Simulation summary

At the DFT (r2SCAN) level, tetragonal CdSiN<sub>2</sub> [I-42d, #122] (-2.4% biaxial strain in the (001) plane) shows a static dielectric constant of 10.2.

According to optPBE-vdW, trigonal La<sub>3</sub>In<sub>2</sub>Si [P-3m1, #164] has a computed band gap of 0.00 eV.

According to hybrid DFT (HSE06), orthorhombic Sr<sub>2</sub>AgZn [Amm2, #38] has a volume of 32.8 Å³ per atom.

At the SevenNet-0 (machine-learned potential) level, trigonal ScHf<sub>3</sub>O<sub>2</sub>S<sub>2</sub> [P3m1, #156] (remark: doubtful: it relaxed to a cell whose proportions differ from the given one's by over 8%; without LO-TO splitting) shows a highest zone-center phonon frequency of 386 cm⁻¹.

According to hybrid DFT (HSE06), Zr3In [Pmmm] (remark: without LO-TO splitting) has a highest zone-center phonon frequency of 180 cm⁻¹.

According to DFT (PBEsol), infinite-layer SrCuO2 [P4/mmm] has a formation energy of -1.81 eV per atom.

According to DFT (PBEsol), tetragonal BaRu<sub>2</sub>Sn<sub>2</sub> [I4/mmm, #139] has a bulk modulus of 76 GPa.

According to hybrid DFT (HSE06), monoclinic KNa<sub>3</sub>Cu<sub>2</sub>As<sub>2</sub> [Pm, #6] has a computed band gap of 1.20 eV.

At the DFT (LDA) level, ZrAl2Si2 [P-3m1] shows a formation energy of -0.27 eV per atom.

At the DFT (r2SCAN) level, wurtzite CdS (-2% uniaxial strain along [0001]) shows a volume of 25.2 Å³ per atom. Experiment gives unstrained CdS (P63mc) a volume of 25.12 Å³/atom (diffraction).

At the DFT (LDA) level, trigonal AlPbTe<sub>3</sub> [P-31m, #162] shows a volume of 30.2 Å³ per atom.

At the DFT (r2SCAN) level, orthorhombic MgZnTe<sub>2</sub> [Pmn2<sub>1</sub>, #31] shows a density of 4.598 g/cm³, a mean distance to the nearest neighbour of 2.688 Å, a lattice constant a of 4.423 Å, a lattice constant b of 7.759 Å, a lattice constant c of 7.258 Å and a mean distance from Zn to its 4 nearest neighbours of 2.672 Å.

At the hybrid DFT (HSE06) level, tetragonal GeS<sub>2</sub> [I-42d, #122] (+3% biaxial strain in the (001) plane) shows a computed smallest direct gap of 3.861 eV, an energy relative to the unstrained cell of 2.760 meV/atom and a mean in-plane stress, positive in tension of 0.603 GPa.

According to WC, Cs4TeSeS4 [Cm] (remark: doubtful: it includes the strain energy of another functional's geometry) has a formation energy of -0.85 eV per atom.

According to r2SCAN+rVV10, Pb3SnSTe3 [R3m] (-2% uniaxial strain along [0001]) has a volume of 31.2 Å³ per atom.

According to DFT (PBEsol), BaCa3Zn2 [P4mm] (remark: doubtful) has a density of states within about 0.2 eV of the Fermi level of 0.852 states/eV per atom.